First-principles data

Ca₃Al₃N₅ (P1̄); r2SCAN; bulk modulus K 123 GPa
Sc3CuO (Cmcm); r2SCAN; bulk modulus K 107 GPa
Ag2Al5 (R-3m); r2SCAN; bulk modulus K 98 GPa
Ba₄Bi₂O₉ (P1̄); r2SCAN; bulk modulus K 72 GPa
gadolinium oxytelluride (I4/mmm); r2SCAN; bulk modulus K 82 GPa
HfTiO4 (P2/c); r2SCAN; bulk modulus K 167 GPa [expt.: HfTiO4 (columbite-type (alpha-PbO2), disordered cations, Pbcn): bulk modulus = 147 GPa (ceramic, 300 K, high-pressure x-ray diffraction)]
Li₄Mo₃O₈ (C2); r2SCAN+U; bulk modulus K 76 GPa
Zr₃ON (R3̄); r2SCAN; bulk modulus K 194 GPa
beta-NaFeO2-type lithium selenogallate; r2SCAN; bulk modulus K 39 GPa
Th₃PS₂ (Immm); r2SCAN; bulk modulus K 119 GPa
MgGa₂GeN₄ (Pmn2₁); r2SCAN+rVV10; bulk modulus K 183 GPa
SrRh₂H₇ (I4/mmm); r2SCAN; bulk modulus K 33 GPa
potassium hexaiodotellurate(IV) (P2₁/c); r2SCAN+rVV10; bulk modulus K 14 GPa
Li₂BaSiTe₄ (I4̄2m); r2SCAN; bulk modulus K 28 GPa
Cd₈Te₇S (P4̄2m); r2SCAN+rVV10; bulk modulus K 45 GPa
thortveitite-type Sc2Ge2O7 (C2/m); r2SCAN; bulk modulus K 155 GPa
Ti₃Co₅ (Im3̄m); r2SCAN; bulk modulus K 164 GPa
La₂NiCu₃ (Pmm2); r2SCAN; bulk modulus K 76 GPa
NiPtGe₂ (P2₁/m); r2SCAN; bulk modulus K 155 GPa
ZrIr (Cmcm); r2SCAN; bulk modulus K 200 GPa
paramelaconite (Cu₄O₃); r2SCAN+U+rVV10; bulk modulus K 142 GPa
Y2TiWO8 (C2); r2SCAN; bulk modulus K 155 GPa
MgHg2Se3 (Imm2); r2SCAN+rVV10; bulk modulus K 52 GPa
MnCo5Al4 (P4/mmm); r2SCAN; bulk modulus K 183 GPa
(NH₄)₂Cu(C₂O₄)₂ (P2₁/c); r2SCAN+rVV10; bulk modulus K 27 GPa
Ga₃SiCN₃ (Pmn2₁); r2SCAN; bulk modulus K 205 GPa
Ca₄PI₅ (C2/m); r2SCAN; bulk modulus K 20 GPa
MnCoAl₅ (Cmcm); PBEsol; bulk modulus K 128 GPa
BeB₁₂C₂ (R3̄m), spin polarisation off; r2SCAN; bulk modulus K 228 GPa
Fe3Pd4 (C2/m); r2SCAN; bulk modulus K 176 GPa
La₂ZnGa₃ (Fmmm); r2SCAN; bulk modulus K 69 GPa
LaIr₂Ge₂ (P4/nmm); r2SCAN; bulk modulus K 162 GPa